formula & space group & case & functional & result & expt. \\
\hline
GaAl3P2As2 & Pm & Pb substituting for Ga, 1 in 4 & DFT-r2SCAN & substitutional energy 1.86 eV & - \\
NiAs-type magnesium telluride & - & (10-10) slab, 7.2 Å film & DFT-HSE06 & calculated electronic band gap 2.22 eV & bulk MgTe (F-43m): band gap = 3.6 eV \\
cubic barium yttrium tantalate & - & (110) slab, 6.0 Å film & SevenNet-l3i5 (machine-learned potential) & specific surface energy 1.16 J/m² & - \\
Al4P2AsSb & R3m, #160 & (11-20) slab, 8.1 Å film & PBEsol+D3(BJ) & VBM depth below vacuum 5.11 eV & - \\